First-principles data

Calculations on CaB2SiO6 (R-3) (-1% biaxial strain in the (11-20) plane) with r²SCAN yield a static εr of 8.3.
Calculations on Cd2SeSn2Te3 (#6) with r²SCAN (remark: doubtful) yield a static εr of 20.4.
Calculations on CsCuMgSe2 (#67) with GGA-PBEsol yield a static εr of 9.5.
With r²SCAN, we obtain for Al5As2P3 (R3m) (+0.75% biaxial strain in the (0001) plane) a static εr of 9.9.
Calculations on MgSiN2 (I-42d) (at 15 GPa) with r²SCAN yield a static εr of 8.0. Experiment gives MgSiN2 (Pna21) at ambient pressure a static permittivity of 9.5 (powder).
With GGA-PBEsol, we obtain for Ag2BeS4Ti (#121) (remark: doubtful) a static εr of 12.5.
With GGA-PBEsol, we obtain for Ag2HfLiNaS4 (#111) (+2% (001) biaxial strain, out-of-plane dimension fixed) a static εr of 7.0.
Calculations on AlB2GaN4 (#38) with GGA-PBEsol yield a static εr of 10.4.